{"compound": "LaScOs", "space_group": "P4/nmm", "method": "PBEsol", "incompressibility [GPa]": 93}
{"compound": "tetragonal Mg₂La₂Pd", "space_group": "I4/mmm, no. 139", "system": "biaxially strained by -1.5% in the (001) plane", "method": "PBEsol", "remark": "doubtful", "E(ε) − E(0) [meV per atom]": 2.049}
{"compound": "trigonal ZnSnSeO₆", "space_group": "P312, no. 149", "method": "LDA", "enthalpy of formation [eV/atom]": -1.3}
{"compound": "CdI2-type NiO₂", "method": "HSE06+D3", "remark": "doubtful: two programs disagree under rVV10", "c-axis lattice parameter [Å]": 4.589}
{"compound": "monoclinic Ga₂AlInN₂As₂", "space_group": "Pm, no. 6", "method": "vdW-DF3-opt2", "electronic density of states near the Fermi level (within about 0.4 eV) [states/eV per atom]": 0.039, "mixing energy relative to GaAlNAs and GaInNAs in the Pmn21 structure [meV per atom]": 9.081}
{"compound": "hexagonal SnSTe", "space_group": "P6₃mc, no. 186", "system": "-1% [11̄00] uniaxial strain", "method": "HSE03+SOC", "electronic density of states near the Fermi level (within about 0.2 eV) [states/eV per atom]": 0.177}
{"compound": "triclinic BeCd₂Hg₂Te₅", "space_group": "P1, no. 1", "method": "HSE06", "computed electronic band gap [eV]": 1.3}
{"compound": "SrPb2Bi", "space_group": "P4/mmm", "system": "+1.6% biaxial strain in the (110) plane", "method": "HSE06", "remark": "without LO-TO splitting", "maximum zone-center phonon frequency (no LO-TO splitting) [cm-1]": 128}
{"compound": "monoclinic Ba₂LaZrO₆", "space_group": "C2/m, no. 12", "system": "pressure: 4 GPa", "method": "SCAN+rVV10", "electronic density of states near the Fermi level (within about 0.2 eV) [states/eV per atom]": 0.895}
{"compound": "orthorhombic BaCaCuAg", "space_group": "Amm2, no. 38", "method": "PET-OMAD-S (machine-learned potential)", "incompressibility [GPa]": 29}
{"compound": "monoclinic LaAlSeS", "space_group": "Pm, no. 6", "method": "PET-OMat-S (machine-learned potential)", "incompressibility [GPa]": 51}
{"compound": "cubic TiFe₂Ga", "space_group": "Fm3̄m, no. 225", "method": "PBEsol", "lowest zone-center optical phonon frequency (negative if imaginary) [cm-1]": 230.0}
{"compound": "MgNbRuNi", "space_group": "F-43m", "method": "LAK", "electronic density of states near the Fermi level (within about 0.2 eV) [states/eV per atom]": 0.829, "average vF [10⁵ m/s]": 3.243}
{"compound": "corundum-type V2O3", "space_group": "R-3c", "system": "+0.8% uniaxial strain along [0001]", "method": "r2SCAN", "magnetic moment [Bohr magnetons per atom]": 0.8}
{"compound": "CaSb2S3O", "space_group": "Cm", "system": "on the lattice of CaIn2S3O", "method": "r2SCAN", "average nearest-neighbor distance [Å]": 2.390, "average distance from the Sb site to the atoms in its nearest-neighbour shell [Å]": 2.502}
{"compound": "trigonal AgLi₂LaP₂", "space_group": "P3̄m1, no. 164", "method": "LDA", "atomic volume [Å3/atom]": 17}
{"compound": "hexagonal MnGa₂Sn₆", "space_group": "P6̄2m, no. 189", "method": "LDA", "remark": "not the ground state; doubtful: it includes the strain energy of another functional's geometry", "enthalpy of formation [eV/atom]": 0.2}
{"compound": "Ca2SnSe2S", "space_group": "Imm2", "method": "PET-OMAD-S (machine-learned potential)", "mixing energy relative to Ca₂SnS₃ and Ca₂SnSe₃ in the Immm structure [meV per atom]": 6.896}
{"compound": "YMgPt2Sb2", "space_group": "P-4m2", "method": "sX-LDA", "computed electronic band gap [eV]": 0.0}
{"compound": "tetragonal Sc₂LaNi", "space_group": "P4mm, no. 99", "method": "TM", "electronic density of states near the Fermi level (within about 0.2 eV) [states/eV per atom]": 1.499, "average vF [10⁵ m/s]": 2.095}
{"compound": "monoclinic CaPN", "space_group": "P2₁/m, no. 11", "method": "r2SCAN", "enthalpy of formation [eV/atom]": -1.0}
{"compound": "Cu2ZnO4", "space_group": "I41/amd", "method": "B3LYP+SOC", "computed direct band gap [eV]": 2.640}
{"compound": "tetragonal Na₃VO₈", "space_group": "I4̄2m, no. 121", "method": "r2SCAN+D3(BJ)", "average high-frequency dielectric constant": 3.056, "isotropically averaged refractive index n(λ → ∞)": 1.748}
{"compound": "wurtzite InSb", "space_group": "P6₃mc, no. 186", "method": "r2SCAN", "atomic volume [Å3/atom]": 35, "experimental value": "InSb (F-43m): volume 34.12 Å³/atom (diffraction)"}
{"compound": "cubic MgGa₅O₈", "space_group": "F4̄3m, no. 216", "method": "PBEsol", "atomic volume [Å3/atom]": 11}
{"compound": "Ta2AlW6Ti3", "space_group": "Imm2", "method": "EAM (force field)", "transverse sound velocity vt of the polycrystalline aggregate [km s⁻¹]": 2.566, "ΘD (elastic) [K]": 333.5}
{"compound": "tetragonal Rb₂Na₂STe", "space_group": "P4mm, no. 99", "method": "HLE17", "computed direct band gap [eV]": 2.988}
{"compound": "monoclinic KNaTl₂I₄", "space_group": "P2/m, no. 10", "system": "+1.5% [100] uniaxial strain", "method": "r2SCAN", "lattice parameter along the a axis [Å]": 8.588, "cell parameter along the b axis [Å]": 4.855, "c-axis lattice parameter [Å]": 8.503, "calculated density [g/cm3]": 4.849, "average nearest-neighbor distance [Å]": 3.414, "distance from sodium to the closest atom in its first coordination shell [Å]": 3.354}
{"compound": "K4H2ClBr", "space_group": "P2/m", "system": "-1.5% biaxial strain in the (001) plane", "method": "PBEsol", "computed direct band gap [eV]": 3.606}
{"compound": "tetragonal CaMgSbH", "space_group": "P4/nmm, no. 129", "method": "TPSSh", "computed electronic band gap [eV]": 0.8}
{"compound": "Mg3SnS4", "space_group": "P4/mmm", "method": "r2SCAN", "lattice parameter along the a axis [Å]": 3.837, "c-axis lattice parameter [Å]": 10.69, "calculated density [g/cm3]": 3.376, "average nearest-neighbor distance [Å]": 2.589, "distance from sulfur to the closest atom in its first coordination shell [Å]": 2.530, "d_max from S to its first coordination shell [Å]": 2.814}
{"compound": "Sc2RhSn", "space_group": "P4/mmm", "method": "PBEsol", "atomic volume [Å3/atom]": 19}